Relaxed structures from a DFT study of Rh on Zr's site in ZrSiO4 (I41/amd)

They can include metastable forms and reference structures, such as a clean host or a free molecule. Learned potentials proposed many of the starting structures, and made any amorphous part.

A periodic cell (O64RhSi16Zr15, net moment 1 μB), relaxed in HSE06 with forces of up to 0.25 eV/Å left:
96
Lattice="6.6226 -6.6226 5.988 6.6226 6.6226 5.988 -6.6226 -6.6226 5.988" pbc="T T T"
O -1.216 -1.659 2.653
O 1.215 -1.659 2.654
Si -0.001 -1.66 3.725
Zr 3.321 1.649 3.747
O 3.349 -2.872 4.17
O 3.35 -0.447 4.17
O 0 -2.871 4.808
O 0 -0.448 4.808
Zr -0.001 -4.954 5.257
Si 3.4 -1.659 5.258
O -4.533 -4.964 5.659
O -2.099 -4.964 5.669
O 2.1 -4.964 5.668
O 4.533 -4.963 5.659
O 2.099 1.644 5.667
O 4.534 1.644 5.659
O 2.139 -1.659 6.309
O 4.596 -1.659 6.362
Si -3.322 -4.966 6.739
Si 3.322 -4.966 6.739
Zr -0.001 -1.659 6.706
Si 3.321 1.647 6.738
Zr 6.624 4.963 6.726
O 0 -3.734 7.135
O 0.001 -6.163 7.171
O 6.623 -6.1 7.156
O 6.623 -3.617 7.216
Rh 6.626 -1.659 7.221
O 6.623 0.299 7.216
O 6.622 2.781 7.156
O -3.319 -6.181 7.819
O 3.319 -6.181 7.819
O -3.331 -3.748 7.813
O 3.331 -3.748 7.813
O 3.331 0.429 7.813
O 3.319 2.862 7.818
Zr -3.296 -8.283 8.237
Zr 3.296 -8.283 8.242
Si 0 -4.939 8.232
Zr 3.261 -1.659 8.217
Si 6.623 -4.914 8.254
Si 6.623 1.595 8.255
O -1.215 -8.282 8.63
O 1.214 -8.282 8.629
O -1.205 -1.66 8.641
O 1.206 -1.66 8.641
O 5.416 -1.66 8.732
O 7.832 -1.66 8.734
O -1.229 -4.895 9.285
O 1.23 -4.895 9.284
O 5.407 -4.932 9.326
O 7.839 -4.932 9.327
O 5.405 1.613 9.326
O 7.84 1.613 9.327
Si 0 -8.282 9.744
Zr 3.302 -4.973 9.738
Si 0 -1.659 9.742
Zr 3.301 1.655 9.736
Zr 9.944 1.655 9.733
Si 6.623 -1.659 9.858
O 3.317 -2.87 10.146
O 9.93 -2.871 10.146
O 3.317 -0.448 10.147
O 9.93 -0.448 10.147
O 3.273 -9.496 10.159
O 3.273 -7.068 10.158
O 0 -9.609 10.627
O 0 -6.955 10.626
O 0 -2.873 10.819
O 0 -0.446 10.819
O 6.623 -2.888 10.867
O 6.623 -0.431 10.867
Zr 0.001 -11.531 11.185
Si 3.222 -8.282 11.245
Zr 0.001 -5.034 11.187
Zr 6.622 -4.988 11.249
Si 3.308 -1.659 11.23
Si 9.938 -1.659 11.23
O 2.089 -4.978 11.648
O 4.524 -4.978 11.657
O 2.025 -8.282 12.349
O 4.482 -8.282 12.297
O 2.092 -1.659 12.305
O 4.527 -1.659 12.303
O 8.719 -1.659 12.304
O 11.152 -1.659 12.306
Si 3.301 -4.975 12.727
Zr 6.622 -1.66 12.796
O 6.623 -6.208 13.124
O 6.623 -3.778 13.16
O 3.291 -6.194 13.8
O 3.303 -3.76 13.807
Zr 3.363 -8.281 14.205
Si 6.623 -5.003 14.219
O 5.393 -5.046 15.273
O 7.852 -5.046 15.272

A periodic cell (O64RhSi16Zr15, charge -1), relaxed in HSE06:
96
Lattice="6.6226 -6.6226 5.988 6.6226 6.6226 5.988 -6.6226 -6.6226 5.988" pbc="T T T"
O -1.219 -1.659 2.664
O 1.219 -1.659 2.664
Si 0 -1.66 3.731
Zr 3.32 1.652 3.746
O 3.334 -2.872 4.166
O 3.334 -0.446 4.166
O 0 -2.872 4.812
O 0 -0.447 4.812
Zr 0 -4.957 5.252
Si 3.372 -1.659 5.257
O -4.522 -4.974 5.656
O -2.094 -4.966 5.671
O 2.094 -4.966 5.67
O 4.522 -4.974 5.656
O 2.095 1.647 5.67
O 4.523 1.655 5.656
O 2.11 -1.659 6.304
O 4.55 -1.659 6.358
Si -3.317 -4.97 6.739
Si 3.317 -4.97 6.739
Zr 0 -1.66 6.723
Si 3.317 1.651 6.739
Zr 6.623 4.963 6.725
O 0 -3.742 7.142
O 0 -6.169 7.175
O 6.623 -6.155 7.173
O 6.624 -3.701 7.182
Rh 6.625 -1.659 7.212
O 6.624 0.383 7.182
O 6.623 2.837 7.173
O -3.317 -6.186 7.816
O 3.317 -6.186 7.816
O -3.32 -3.756 7.816
O 3.32 -3.757 7.816
O 3.319 0.438 7.816
O 3.317 2.867 7.815
Zr -3.299 -8.282 8.239
Zr 3.299 -8.282 8.24
Si 0 -4.946 8.239
Si 6.623 -4.934 8.242
Zr 3.294 -1.659 8.205
Si 6.623 1.616 8.242
O -1.217 -8.283 8.627
O 1.216 -8.283 8.627
O -1.21 -1.66 8.646
O 1.211 -1.66 8.645
O 5.388 -1.66 8.754
O 7.858 -1.66 8.755
O 5.408 -4.952 9.328
O 7.837 -4.952 9.328
O -1.232 -4.906 9.288
O 1.232 -4.906 9.288
O 5.408 1.633 9.328
O 7.837 1.633 9.328
Si 0 -8.282 9.74
Zr 3.303 -4.97 9.736
Si 0 -1.66 9.741
Zr 3.304 1.651 9.735
Zr 9.942 1.652 9.734
Si 6.622 -1.66 9.83
O 3.289 -9.495 10.154
O 3.288 -7.069 10.154
O 3.312 -2.875 10.151
O 9.934 -2.875 10.151
O 3.312 -0.444 10.151
O 9.934 -0.444 10.151
O 0 -9.61 10.617
O 0 -6.953 10.615
O 0 -2.876 10.817
O 0 -0.443 10.817
O 6.622 -2.885 10.863
O 6.623 -0.434 10.863
Zr 0 -11.517 11.222
Si 3.25 -8.282 11.245
Zr 0.001 -5.047 11.222
Zr 6.623 -4.984 11.241
Si 3.308 -1.659 11.226
Si 9.938 -1.659 11.226
O 2.1 -4.967 11.644
O 4.529 -4.976 11.659
O 2.072 -8.282 12.345
O 4.512 -8.282 12.292
O 2.097 -1.659 12.306
O 4.526 -1.659 12.3
O 8.719 -1.659 12.3
O 11.148 -1.659 12.307
Si 3.306 -4.972 12.727
Zr 6.622 -1.659 12.781
O 6.623 -6.2 13.13
O 6.623 -3.773 13.162
O 3.303 -6.185 13.803
O 3.305 -3.755 13.803
Zr 3.329 -8.282 14.193
Si 6.623 -4.996 14.228
O 5.391 -5.035 15.276
O 7.855 -5.035 15.276

A periodic cell (O64RhSi16Zr15, charge -2, net moment 3 μB), relaxed in HSE06:
96
Lattice="6.6226 -6.6226 5.988 6.6226 6.6226 5.988 -6.6226 -6.6226 5.988" pbc="T T T"
O -1.228 -1.66 2.693
O 1.229 -1.66 2.694
Si 0 -1.66 3.75
Zr 3.318 1.657 3.752
O 3.318 -2.873 4.172
O 3.318 -0.444 4.172
O 0 -2.88 4.819
O 0 -0.439 4.819
Zr 0 -4.969 5.252
Si 3.309 -1.658 5.262
O -4.514 -4.985 5.659
O -2.091 -4.967 5.678
O 2.091 -4.966 5.677
O 4.514 -4.986 5.658
O 2.091 1.648 5.678
O 4.514 1.668 5.658
O 2.052 -1.659 6.296
O 4.457 -1.658 6.379
Si -3.313 -4.971 6.746
Si 3.313 -4.971 6.746
Zr 0 -1.659 6.748
Si 3.313 1.653 6.745
Zr 6.623 4.962 6.732
Rh 6.623 -1.666 6.916
O 6.622 -3.872 7.11
O 6.623 0.548 7.109
O 6.623 -6.262 7.211
O 0 -6.177 7.179
O 0 -3.753 7.154
O 6.623 2.941 7.211
O -3.315 -6.19 7.818
O 3.315 -6.189 7.818
O -3.312 -3.764 7.827
O 3.312 -3.764 7.828
O 3.311 0.447 7.827
O 3.315 2.871 7.818
Zr -3.306 -8.282 8.244
Zr 3.307 -8.282 8.245
Si 0 -4.956 8.247
Si 6.623 -5.006 8.237
Zr 3.342 -1.658 8.228
Si 6.623 1.684 8.236
O -1.221 -8.282 8.622
O 1.221 -8.282 8.622
O -1.217 -1.659 8.659
O 1.217 -1.659 8.659
O 5.337 -1.659 8.828
O 7.909 -1.66 8.828
O 5.409 -4.977 9.328
O 7.837 -4.977 9.328
O -1.234 -4.925 9.293
O 1.234 -4.925 9.293
O 5.409 1.657 9.327
O 7.837 1.657 9.327
Si 0 -8.281 9.723
Zr 3.305 -4.966 9.742
Si 0 -1.659 9.74
Zr 3.306 1.648 9.741
Zr 9.941 1.648 9.739
Si 6.623 -1.659 9.787
O 3.305 -9.496 10.161
O 3.305 -7.067 10.16
O 3.285 -2.885 10.174
O 9.96 -2.885 10.174
O 3.285 -0.433 10.174
O 9.96 -0.433 10.174
O 0 -9.591 10.632
O 0 -6.966 10.624
O 0 -2.878 10.813
O 0 -0.44 10.813
O 6.623 -2.882 10.865
O 6.624 -0.437 10.865
Zr 0 -11.542 11.245
Si 3.315 -8.281 11.249
Zr 0.001 -5.022 11.245
Zr 6.623 -4.972 11.242
Si 3.304 -1.659 11.233
Si 9.942 -1.659 11.233
O 2.109 -4.955 11.647
O 4.532 -4.974 11.666
O 4.57 -8.282 12.284
O 2.1 -1.659 12.321
O 4.524 -1.659 12.302
O 8.722 -1.659 12.302
O 11.145 -1.659 12.321
O 2.166 -8.28 12.367
Si 3.31 -4.97 12.734
Zr 6.623 -1.659 12.749
O 6.623 -6.188 13.143
O 6.623 -3.763 13.168
O 3.312 -6.176 13.815
O 3.308 -3.751 13.806
Zr 3.281 -8.281 14.215
Si 6.623 -4.984 14.235
O 5.39 -5.013 15.282
O 7.856 -5.013 15.282

A periodic cell (O64RhSi16Zr15, charge -3), relaxed in HSE06 with forces of up to 0.18 eV/Å left:
96
Lattice="6.6226 -6.6226 5.988 6.6226 6.6226 5.988 -6.6226 -6.6226 5.988" pbc="T T T"
O -1.229 -1.613 2.712
O 1.229 -1.613 2.713
Si 0 -1.608 3.772
Zr 3.317 1.67 3.757
O 3.321 -2.869 4.145
O 3.325 -0.433 4.181
O 0 -2.822 4.847
O 0.001 -0.385 4.839
Si 3.333 -1.668 5.249
Zr -0.001 -4.92 5.257
O -4.531 -4.944 5.669
O -2.1 -4.947 5.684
O 2.102 -4.947 5.683
O 4.531 -4.944 5.668
O 2.104 1.651 5.675
O 4.52 1.701 5.656
Rh 6.623 -1.908 6.14
O 4.548 -1.762 6.296
O 2.103 -1.629 6.311
Si -3.32 -4.95 6.75
Si 3.32 -4.95 6.749
Si 3.324 1.653 6.744
Zr -0.001 -1.548 6.788
Zr 6.624 5 6.761
O 6.623 -3.794 7.065
O 6.623 0.605 7.13
O 6.623 -6.195 7.235
O 0.001 -6.121 7.156
O 0.001 -3.699 7.176
O 6.623 3.002 7.233
O -3.334 -6.172 7.817
O 3.334 -6.172 7.817
O -3.303 -3.751 7.837
O 3.304 -3.751 7.837
O 3.405 0.43 7.797
O 3.281 2.867 7.821
Zr -3.288 -8.267 8.247
Si 6.623 -4.912 8.233
Zr 3.415 -1.652 8.236
Si 6.623 1.728 8.247
Zr 3.289 -8.267 8.252
Si 0 -4.918 8.25
O -1.227 -8.174 8.641
O 1.228 -8.175 8.64
O -1.221 -1.621 8.669
O 1.221 -1.621 8.668
O 5.302 -1.66 8.865
O 7.945 -1.66 8.866
O -1.229 -4.94 9.303
O 1.23 -4.94 9.303
O 5.405 -4.902 9.319
O 7.84 -4.902 9.319
O 5.411 1.714 9.343
O 7.835 1.714 9.344
Zr 3.307 -4.952 9.748
Si 0 -1.636 9.747
Zr 3.298 1.631 9.734
Zr 9.948 1.632 9.73
O -0.001 -10.057 9.776
Si 0.001 -8.398 9.754
Si 6.623 -1.628 9.752
O 3.302 -9.494 10.133
O 3.298 -7.055 10.169
O 3.266 -2.88 10.188
O 9.98 -2.88 10.188
O 3.304 -0.424 10.198
O 9.942 -0.424 10.198
O 0 -7.015 10.695
O 0 -2.859 10.82
O 6.624 -0.395 10.847
O 6.623 -2.833 10.876
O 0 -0.44 10.869
Zr 0.001 -11.577 11.229
Si 3.29 -8.291 11.235
Si 3.304 -1.655 11.243
Si 9.941 -1.655 11.243
Zr 0.001 -5.016 11.291
Zr 6.622 -4.914 11.295
O 2.103 -4.921 11.645
O 4.519 -4.972 11.664
O 2.075 -8.384 12.283
O 4.519 -8.251 12.297
O 2.103 -1.647 12.336
O 4.523 -1.648 12.313
O 8.723 -1.649 12.314
O 11.142 -1.647 12.338
Si 3.3 -4.969 12.734
Zr 6.622 -1.6 12.748
O 6.624 -6.079 13.155
O 6.624 -3.701 13.169
O 3.217 -6.193 13.785
O 3.342 -3.754 13.809
Zr 3.208 -8.275 14.222
Si 6.623 -4.838 14.36
O 5.313 -5.28 15.248
O 7.933 -5.28 15.248

A periodic cell (O64RhSi16Zr15, charge -4, net moment 1 μB), relaxed in HSE06 with forces of up to 0.10 eV/Å left:
96
Lattice="6.6226 -6.6226 5.988 6.6226 6.6226 5.988 -6.6226 -6.6226 5.988" pbc="T T T"
O -1.236 -1.638 2.71
O 1.237 -1.638 2.711
Si 0 -1.629 3.758
Zr 3.321 1.672 3.751
O 3.31 -2.871 4.148
O 3.309 -0.433 4.17
O 0 -2.85 4.82
O 0 -0.399 4.821
Zr -0.001 -4.931 5.246
Si 3.281 -1.662 5.245
O 4.518 1.696 5.644
O -4.529 -4.935 5.664
O -2.099 -4.949 5.682
O 2.1 -4.949 5.681
O 4.529 -4.935 5.663
O 2.107 1.649 5.676
Rh 6.623 -1.933 6.079
O 4.442 -1.721 6.336
O 2.033 -1.629 6.282
Si -3.32 -4.949 6.744
Si 3.321 -4.949 6.744
Si 3.328 1.653 6.739
Zr 6.623 4.987 6.739
Zr -0.001 -1.55 6.788
O 6.623 -3.868 7.112
O 6.623 0.576 7.113
O 0.001 -6.123 7.161
O 0.001 -3.701 7.15
O 6.623 2.986 7.238
O 6.623 -6.27 7.28
O -3.333 -6.174 7.807
O 3.333 -6.174 7.807
O -3.313 -3.752 7.832
O 3.313 -3.753 7.832
O 3.404 0.434 7.794
O 3.293 2.869 7.813
Zr -3.283 -8.27 8.243
Zr 3.283 -8.27 8.247
Si 0 -4.905 8.239
Zr 3.409 -1.649 8.219
Si 6.623 1.702 8.232
Si 6.623 -4.989 8.258
O -1.231 -8.202 8.636
O 1.232 -8.202 8.636
O -1.222 -1.618 8.674
O 1.222 -1.618 8.673
O 5.301 -1.659 8.859
O 7.945 -1.659 8.86
O -1.246 -4.881 9.268
O 1.246 -4.881 9.268
O 5.402 -4.939 9.337
O 7.843 -4.939 9.338
O 5.411 1.684 9.332
O 7.835 1.684 9.332
O 0 -10.094 9.674
Zr 3.302 -4.95 9.742
Si 6.623 -1.637 9.746
Zr 3.291 1.626 9.725
Zr 9.955 1.627 9.723
Si 0.001 -8.409 9.789
Si 0 -1.611 9.756
O 3.313 -9.495 10.136
O 3.314 -7.055 10.159
O 3.278 -2.884 10.187
O 9.968 -2.884 10.187
O 3.309 -0.423 10.2
O 9.937 -0.423 10.2
O 0 -6.888 10.524
O 0 -2.85 10.816
O 6.623 -0.408 10.85
O 6.623 -2.846 10.863
O 0 -0.42 10.873
Zr 0.001 -11.445 11.246
Si 3.342 -8.285 11.231
Si 3.31 -1.657 11.238
Si 9.936 -1.657 11.237
Zr 0.001 -5.042 11.257
Zr 6.622 -4.93 11.298
O 2.105 -4.927 11.633
O 4.516 -4.973 11.665
O 2.181 -8.344 12.323
O 4.589 -8.252 12.269
O 2.112 -1.655 12.332
O 4.529 -1.651 12.307
O 8.718 -1.651 12.308
O 11.133 -1.655 12.333
Si 3.295 -4.969 12.728
Zr 6.622 -1.612 12.761
O 6.624 -3.715 13.138
O 6.624 -6.081 13.15
O 3.218 -6.189 13.781
O 3.33 -3.753 13.801
Zr 3.214 -8.272 14.205
Si 6.623 -4.829 14.361
O 5.291 -5.287 15.217
O 7.955 -5.287 15.217

A periodic cell (O64RhSi16Zr15, charge -5), relaxed in HSE06 with forces of up to 0.11 eV/Å left:
96
Lattice="6.6226 -6.6226 5.988 6.6226 6.6226 5.988 -6.6226 -6.6226 5.988" pbc="T T T"
O -1.241 -1.607 2.72
O 1.241 -1.607 2.72
Si 0 -1.644 3.758
Zr 3.33 1.667 3.76
O 3.311 -2.88 4.13
O 3.363 -0.441 4.177
O 0 -2.88 4.797
O 0 -0.458 4.877
Zr 0 -4.954 5.241
Si 3.34 -1.682 5.233
O 4.528 1.698 5.619
O -2.102 -4.952 5.69
O 2.102 -4.952 5.69
O -4.538 -4.895 5.672
O 4.538 -4.895 5.673
O 2.123 1.646 5.714
Rh 6.623 -2.019 6.036
O 4.547 -1.784 6.282
O 2.109 -1.646 6.296
Si -3.329 -4.943 6.746
Si 3.329 -4.943 6.747
Si 3.361 1.645 6.742
Zr 6.623 5.011 6.703
Zr 0.001 -1.569 6.786
O 0 -3.71 7.103
O 6.623 0.586 7.052
O 0.001 -6.128 7.173
O 6.623 -6.251 7.273
O 6.623 3.011 7.265
O 6.624 -3.828 7.489
O -3.329 -6.173 7.806
O 3.329 -6.173 7.806
O -3.382 -3.75 7.837
O 3.382 -3.75 7.837
O 3.474 0.403 7.763
O 3.357 2.866 7.804
Zr -3.28 -8.276 8.237
Zr 3.28 -8.276 8.237
Si 0 -4.895 8.237
Zr 3.426 -1.66 8.225
Si 6.623 1.69 8.207
Si 6.623 -5.107 8.401
O -1.239 -8.225 8.611
O 1.24 -8.226 8.611
O -1.223 -1.639 8.655
O 1.224 -1.638 8.655
O 5.299 -1.627 8.872
O 7.947 -1.627 8.872
O 1.411 1.365 9.119
O -1.288 -4.73 9.2
O 1.288 -4.73 9.2
O 5.416 1.648 9.32
O 7.83 1.648 9.32
O 5.389 -5.099 9.45
O 7.857 -5.099 9.451
O -0.001 -10.09 9.672
Zr 3.294 -4.956 9.748
Si 0 -1.615 9.749
Zr 3.28 1.621 9.713
Zr 9.966 1.621 9.714
Si 0 -8.311 9.809
Si 6.623 -1.661 9.755
O 3.312 -9.502 10.118
O 3.26 -7.064 10.165
O 0 -6.641 10.171
O 3.297 -2.882 10.184
O 9.949 -2.882 10.184
O 3.292 -0.426 10.195
O 9.954 -0.426 10.195
O 0 -2.865 10.808
O 6.623 -2.887 10.846
O 0 -0.454 10.861
O 6.622 -0.436 10.868
Si 3.283 -8.305 11.222
Zr 0 -5.01 11.202
Si 3.31 -1.657 11.235
Si 9.936 -1.657 11.234
Zr 6.623 -4.975 11.362
Zr 0 -11.082 11.509
O 2.095 -4.924 11.607
O 4.5 -4.977 11.702
O 2.076 -8.406 12.27
O 4.514 -8.269 12.284
O 2.115 -1.66 12.329
O 4.528 -1.656 12.3
O 8.718 -1.656 12.3
O 11.13 -1.66 12.329
Si 3.262 -4.978 12.73
Zr 6.623 -1.629 12.768
O 6.623 -3.723 13.144
O 6.624 -6.104 13.169
O 3.148 -6.22 13.751
O 3.266 -3.757 13.792
Zr 3.197 -8.283 14.213
Si 6.623 -4.792 14.418
O 5.212 -5.257 15.105

A periodic cell (O64RhSi16Zr15, charge +1, net moment 4 μB), relaxed in HSE06 with forces of up to 0.14 eV/Å left:
96
Lattice="6.6226 -6.6226 5.988 6.6226 6.6226 5.988 -6.6226 -6.6226 5.988" pbc="T T T"
O -1.214 -1.659 2.667
O 1.214 -1.659 2.668
Si 0 -1.66 3.746
Zr 3.314 1.653 3.748
O 3.362 -2.874 4.182
O 3.362 -0.444 4.182
O 0 -2.876 4.822
O 0 -0.443 4.822
Zr -0.001 -4.976 5.247
Si 3.383 -1.659 5.256
O -4.535 -4.963 5.67
O -2.099 -4.968 5.661
O 2.1 -4.968 5.66
O 4.535 -4.963 5.669
O 2.099 1.649 5.66
O 4.536 1.644 5.669
O 2.162 -1.659 6.329
O 4.614 -1.66 6.38
Si -3.314 -4.968 6.744
Si 3.314 -4.967 6.743
Zr -0.001 -1.658 6.728
Si 3.314 1.648 6.743
Rh 6.624 -1.658 6.802
Zr 6.624 4.963 6.76
O 6.622 -3.635 7.11
O 6.622 0.316 7.111
O 0.001 -6.178 7.162
O 6.623 -6.095 7.154
O 0 -3.744 7.154
O 6.622 2.776 7.154
O -3.316 -6.183 7.825
O 3.316 -6.183 7.825
O -3.314 -3.748 7.819
O 3.314 -3.749 7.819
O 3.314 0.429 7.818
O 3.315 2.864 7.824
Zr -3.305 -8.283 8.238
Zr 3.306 -8.283 8.243
Si 0 -4.959 8.232
Si 6.623 -4.883 8.234
Si 6.623 1.565 8.236
Zr 3.289 -1.659 8.262
O -1.214 -8.282 8.644
O 1.214 -8.282 8.643
O -1.208 -1.66 8.653
O 1.209 -1.66 8.653
O 5.398 -1.659 8.706
O 7.849 -1.66 8.706
O -1.213 -4.954 9.313
O 1.213 -4.954 9.313
O 5.407 -4.907 9.302
O 7.839 -4.907 9.303
O 5.405 1.589 9.302
O 7.839 1.589 9.303
Si 0 -8.282 9.714
Zr 3.309 -4.969 9.74
Si 0 -1.659 9.739
Zr 3.308 1.65 9.737
Zr 9.937 1.651 9.734
Si 6.623 -1.659 9.771
O 3.261 -9.499 10.171
O 3.261 -7.065 10.17
O 3.296 -2.873 10.162
O 9.95 -2.873 10.163
O 3.295 -0.445 10.163
O 9.95 -0.445 10.163
O 0 -9.51 10.767
O 0 -7.053 10.767
O 0 -2.867 10.827
O 6.623 -2.873 10.836
O 0 -0.452 10.827
O 6.623 -0.446 10.837
Zr 0.001 -11.613 11.204
Si 3.24 -8.282 11.242
Zr 0.001 -4.951 11.205
Zr 6.621 -4.965 11.239
Si 3.3 -1.659 11.243
Si 9.945 -1.659 11.243
O 4.524 -4.974 11.649
O 2.087 -4.979 11.658
O 4.461 -8.282 12.316
O 2.082 -1.659 12.318
O 4.519 -1.659 12.314
O 8.728 -1.659 12.315
O 11.162 -1.659 12.319
O 2.009 -8.282 12.366
Si 3.309 -4.974 12.731
Zr 6.622 -1.66 12.736
O 6.623 -6.199 13.143
O 6.623 -3.763 13.151
O 3.309 -6.194 13.806
O 3.307 -3.758 13.812
Zr 3.334 -8.281 14.249
Si 6.623 -4.982 14.219
O 5.41 -4.987 15.301
O 7.836 -4.987 15.301

A periodic cell (O64RhSi16Zr15, charge -2, net moment 1 μB), relaxed in HSE06:
96
Lattice="6.6226 -6.6226 5.988 6.6226 6.6226 5.988 -6.6226 -6.6226 5.988" pbc="T T T"
O -1.214 -1.659 2.67
O 1.222 -1.659 2.672
Si 0.004 -1.659 3.741
Zr 3.319 1.659 3.747
O 3.314 -2.873 4.162
O 3.315 -0.446 4.161
O 0.006 -2.884 4.803
O 0.005 -0.435 4.804
Zr 0 -4.973 5.25
Si 3.32 -1.659 5.256
O -4.521 -4.957 5.663
O -2.093 -4.969 5.671
O 2.093 -4.963 5.671
O 4.518 -4.965 5.659
O 2.093 1.645 5.671
O 4.518 1.647 5.659
O 2.059 -1.659 6.289
O 4.47 -1.659 6.369
Si -3.314 -4.966 6.742
Si 3.314 -4.965 6.742
Zr 0.005 -1.659 6.744
Si 3.314 1.647 6.742
Zr 6.625 4.963 6.737
O 0.002 -3.751 7.145
O 6.606 -3.731 7.136
Rh 6.587 -1.659 7.113
O 6.606 0.413 7.136
O 0 -6.173 7.183
O 6.623 -6.172 7.185
O 6.623 2.854 7.186
O -3.318 -6.187 7.813
O 3.318 -6.185 7.813
O -3.302 -3.762 7.826
O 3.308 -3.76 7.826
O 3.308 0.442 7.825
O 3.318 2.866 7.812
Zr -3.299 -8.282 8.238
Zr 3.305 -8.282 8.24
Si 0 -4.949 8.245
Si 6.62 -4.926 8.228
Zr 3.328 -1.659 8.228
Si 6.619 1.608 8.228
O -1.218 -8.282 8.619
O 1.224 -8.282 8.621
O -1.214 -1.66 8.66
O 1.212 -1.66 8.658
O 5.28 -1.659 8.923
O 7.93 -1.659 8.863
O -1.233 -4.909 9.292
O 1.233 -4.911 9.291
O 5.408 -4.938 9.322
O 7.836 -4.936 9.317
O 5.408 1.62 9.322
O 7.836 1.618 9.317
Si 0.003 -8.282 9.728
Zr 3.302 -4.965 9.739
Si -0.001 -1.659 9.747
Zr 3.302 1.646 9.738
Zr 9.942 1.645 9.734
Si 6.623 -1.659 9.808
O 3.32 -9.496 10.148
O 3.32 -7.068 10.147
O 3.251 -2.891 10.184
O 9.974 -2.888 10.178
O 3.25 -0.427 10.184
O 9.974 -0.43 10.178
O 0.001 -9.616 10.592
O 0.001 -6.947 10.592
O 0.001 -2.876 10.826
O 0.001 -0.443 10.826
O 6.636 -2.882 10.882
O 6.637 -0.436 10.883
Zr -0.001 -11.516 11.23
Si 3.321 -8.282 11.242
Zr -0.001 -5.048 11.231
Zr 6.623 -4.968 11.239
Si 3.293 -1.659 11.232
Si 9.95 -1.659 11.231
O 2.101 -4.984 11.651
O 4.529 -4.973 11.66
O 4.585 -8.282 12.272
O 2.095 -1.659 12.33
O 4.521 -1.659 12.295
O 8.731 -1.659 12.303
O 11.153 -1.659 12.323
O 2.177 -8.282 12.357
Si 3.309 -4.975 12.73
Zr 6.626 -1.659 12.759
O 6.624 -6.19 13.134
O 6.623 -3.768 13.171
O 3.321 -6.179 13.814
O 3.305 -3.754 13.801
Zr 3.29 -8.282 14.202
Si 6.623 -4.992 14.233
O 5.39 -5.031 15.28
O 7.856 -5.03 15.278

A periodic cell (O64RhSi16Zr15, charge +3), relaxed in DD-RSH-CAM with forces of up to 0.15 eV/Å left:
96
Lattice="6.6226 -6.6226 5.988 6.6226 6.6226 5.988 -6.6226 -6.6226 5.988" pbc="T T T"
O -1.19 -1.663 2.656
O 1.215 -1.646 2.675
Si 0.001 -1.656 3.743
Zr 3.325 1.639 3.752
O 3.397 -2.855 4.169
O 3.388 -0.448 4.187
O -0.005 -2.845 4.847
O -0.009 -0.465 4.837
Si 3.429 -1.659 5.238
Zr 0.002 -4.959 5.269
O 4.548 -4.926 5.65
O -4.539 -4.911 5.673
O -2.115 -4.927 5.673
O 2.119 -4.911 5.653
O 2.149 1.628 5.661
O 4.592 1.579 5.676
O 2.222 -1.665 6.331
O 4.697 -1.638 6.339
Si 3.336 -4.929 6.722
Zr 0.148 -1.667 6.691
Si 3.361 1.62 6.74
Si -3.326 -4.932 6.753
Zr 6.646 5.002 6.778
O 6.625 -6.019 7.145
O 6.631 2.741 7.139
O 0.04 -6.156 7.151
O -0.008 -3.732 7.162
O 6.615 -3.504 7.25
Rh 6.414 -1.637 7.225
O 6.565 0.242 7.243
O -3.317 -6.155 7.827
O 3.334 -6.139 7.787
O 3.37 -3.709 7.804
O 3.371 0.399 7.812
O 3.365 2.833 7.809
O -3.353 -3.738 7.86
Zr -3.285 -8.27 8.233
Zr 3.327 -8.279 8.168
Si 0.022 -4.957 8.225
Si 6.634 -4.875 8.272
Zr 3.235 -1.645 8.318
Si 6.61 1.599 8.276
O 1.229 -8.406 8.538
O -1.163 -1.658 8.605
O 7.79 -1.638 8.619
O -1.176 -8.18 8.658
O 1.217 -1.664 8.652
O 5.397 -1.673 8.801
O -1.162 -5.006 9.335
O 1.229 -4.897 9.301
O 5.426 -4.896 9.329
O 7.842 -4.908 9.326
O 5.407 1.625 9.336
O 7.826 1.61 9.319
Si 0.056 -8.492 9.626
Zr 3.331 -4.944 9.711
Si 0.011 -1.654 9.73
Zr 3.296 1.668 9.741
Zr 9.95 1.667 9.728
Si 6.682 -1.656 9.844
O 3.238 -7.032 10.033
O 3.132 -9.461 10.1
O 9.997 -2.866 10.187
O 3.295 -2.847 10.175
O 9.965 -0.454 10.178
O 3.297 -0.445 10.177
O -0.089 -9.721 10.565
O 0.485 -7.239 10.714
O 0.007 -2.861 10.809
O 0.011 -0.48 10.827
O 6.672 -0.436 10.849
O 6.69 -2.872 10.857
Zr -0.001 -11.63 11.14
Si 2.989 -8.204 11.074
Zr 0.042 -4.858 11.175
Zr 6.63 -4.98 11.261
Si 9.98 -1.655 11.259
Si 3.311 -1.646 11.263
O 1.326 -7.904 11.649
O 2.085 -5 11.66
O 4.508 -5.007 11.651
O 2.098 -1.652 12.333
O 4.531 -1.652 12.321
O 8.761 -1.652 12.298
O 11.194 -1.653 12.318
O 3.895 -8.267 12.358
Si 3.303 -4.989 12.739
Zr 6.643 -1.656 12.742
O 6.649 -6.236 13.104
O 6.595 -3.809 13.149
O 3.236 -6.191 13.831
O 3.323 -3.765 13.809
Si 6.622 -5.039 14.199
Zr 3.432 -8.269 14.357
O 5.401 -5.134 15.246
O 7.846 -5.088 15.254
